Simulation summary

With DFT (PBEsol), we obtain for CaSnC2O6 (R-3) ((0001)-plane biaxial strain: -1.5%) a calculated lowest direct band-gap energy E_dir of 3.394 eV.

Calculations on C4H9P7 (P21/m) with DFT-LDA yield a calculated lowest direct band-gap energy E_dir of 1.686 eV.

Calculations on ZnHfO3 (R-3) with DD-RSH-CAM yield a calculated lowest direct band-gap energy E_dir of 7.167 eV.

Calculations on the barium strontium rhodium hydride BaSrRhH5 (Imm2) (+2.4% uniaxial strain parallel to [100]) with vdW-DF-cx yield a calculated lowest direct band-gap energy E_dir of 0.748 eV.

Calculations on Cd2Zn2TeS3 (Cm) with LDA+U yield a calculated lowest direct band-gap energy E_dir of 0.785 eV.

With BLYP, we obtain for In3Bi3Te5Se (Cm) a calculated lowest direct band-gap energy E_dir of 0.561 eV.

Calculations on C12H10Cl2HgN2O4 (P-1) (at 1 GPa) with HSE06+D3 yield a calculated lowest direct band-gap energy E_dir of 3.336 eV.

With r2SCAN meta-GGA, we obtain for Al2GeSe (I-42d) (at 4 GPa) a calculated lowest direct band-gap energy E_dir of 1.639 eV.

Calculations on the lead cadmium fluoride PbCdF4 (P4/mmm) (at 10 GPa) with M06-HF yield a calculated lowest direct band-gap energy E_dir of 12.23 eV.

Calculations on MoO3-II (+1.5% shear, axes [100] and [010]) with B1WC yield a calculated lowest direct band-gap energy E_dir of 4.102 eV and a median optical excitation energy of 7.083 eV. Experimentally, MoO3 (orthorhombic alpha-MoO3, Pnma) has a smallest direct gap of 3.2 eV (nanostructure, diffuse reflectance spectroscopy).

Calculations on SiCl3 (R-3) (+1.5% shear strain between [1-100] and [11-20]) with HSE06+D3 (remark: doubtful: the k-points may have missed a band edge, or a crossing of bands) yield a calculated lowest direct band-gap energy E_dir of 6.591 eV.

Calculations on half-Heusler HfNiSn with HSE06 hybrid DFT yield a calculated lowest direct band-gap energy E_dir of 1.478 eV.

Calculations on ordered Mg0.25Zn0.75S (R3m) with r2SCAN meta-GGA yield a calculated lowest direct band-gap energy E_dir of 2.847 eV. In the lab, Mg0.25Zn0.75S (alloy, P63mc) shows a band gap of 3.95 eV (film, 300 K, optical transmission).

With r2SCAN+D3(BJ), we obtain for C3H5N9 (P-1) ((001)-plane biaxial strain: +1%) a calculated lowest direct band-gap energy E_dir of 3.680 eV.

With HISS, we obtain for C12H12Cl4N2Ni (P-1) (on the lattice of C12H12Cl4N2Pd) a calculated lowest direct band-gap energy E_dir of 3.016 eV.

With mBJ, we obtain for the copper nitride Cu3N (Pm-3m) (+5.4% shear, axes [001] and [110]) a calculated lowest direct band-gap energy E_dir of 0.717 eV. In the lab, Cu3N (Pm-3m) shows a smallest direct gap of 1.79 eV (direct Tauc gap, N-rich film sputtered in pure N2 at 3.5 Pa, surface oxidised, transmission).

With GW (G0W0@r2SCAN), we obtain for the zinc lead mercury sulfide ZnPbHg6S8 (Pm) (using the ZnPbHg6Se8 cell parameters) a calculated lowest direct band-gap energy E_dir of 1.116 eV.

With evGW0@PBEsol, we obtain for C2H8ClNOSn (P-1) a calculated lowest direct band-gap energy E_dir of 6.193 eV.

With HSE06 hybrid DFT, we obtain for the magnesium cadmium zinc telluride MgCd2Zn4Te7 (R3m) (at 2 GPa) a calculated lowest direct band-gap energy E_dir of 1.919 eV.

Calculations on the ytterbium iodide YbI2 (Pnnm) with SOGGA11-X (remark: 4f levels left out) yield a calculated lowest direct band-gap energy E_dir of 6.302 eV.

Calculations on ordered W0.75Mo0.25O3 (I4mm) ((110)-plane biaxial strain: -2%) with HSE06 hybrid DFT yield a calculated lowest direct band-gap energy E_dir of 1.470 eV, an E(ε) − E(0) of 8.695 meV atom⁻¹ and a direction-averaged in-plane stress σip (positive for tension) of -4.926 GPa.

With PBEsol+U, we obtain for Cd3Zn5S4Se4 (P3m1) (at 6 GPa) a calculated lowest direct band-gap energy E_dir of 0.867 eV.

Calculations on orthoenstatite MgSiO3 (+4.5% shear, axes [010] and [001]) with r2SCAN meta-GGA yield a calculated lowest direct band-gap energy E_dir of 5.689 eV. Experiment gives unstrained MgSiO3 (enstatite, Pbca) a band gap of 8.8 eV (300 K, normal-incidence specular reflectance).

With r2SCAN meta-GGA, we obtain for Zn3Mg2S4Se (I-4m2) a calculated lowest direct band-gap energy E_dir of 2.980 eV.

Calculations on Pb2Zn2SSe3 (Cm) with B3PW91 yield a calculated lowest direct band-gap energy E_dir of 1.340 eV.

With DFT (PBEsol), we obtain for the copper gallium aluminum telluride CuGa4AlTe8 (P-42m) a calculated lowest direct band-gap energy E_dir of 0.154 eV.

Calculations on GeSc2S2Te2 (Imm2) (+1.5% axial strain along [010] at fixed cross-section) with PBE0 yield a calculated lowest direct band-gap energy E_dir of 1.366 eV.

With HSE06 hybrid DFT, we obtain for CdAs2 (I4122) a calculated lowest direct band-gap energy E_dir of 1.514 eV.

Calculations on K2TlPO4 (Imm2) ((001)-plane biaxial strain: -1.5%) with r2SCAN meta-GGA yield a calculated lowest direct band-gap energy E_dir of 4.216 eV.

Calculations on 3R-MoSe2 (-1% uniaxial strain parallel to [0001]) with HSE06+D3 yield a calculated lowest direct band-gap energy E_dir of 2.027 eV and a hole conductivity effective mass (directional harmonic mean) of 0.844 mₑ. As measured, MoSe2 (P63/mmc) has a hole mass of 0.6 m_e (monolayer, 80 K, micro-ARPES). As measured, unstrained MoSe2 (P63/mmc) has a smallest direct gap of 1.54 eV (spectroscopic ellipsometry).

With DD-RSH-CAM, we obtain for NbNO2F6 (C2/m) (using the VNO2F6 cell parameters) a calculated lowest direct band-gap energy E_dir of 10.02 eV.

With DFT (PBEsol), we obtain for the bismuth copper hafnium nitride BiCuHf2N4 (Cmcm) (remark: doubtful: the gap is so narrow that the bands may be crossed or inverted) a calculated lowest direct band-gap energy E_dir of 0.607 eV.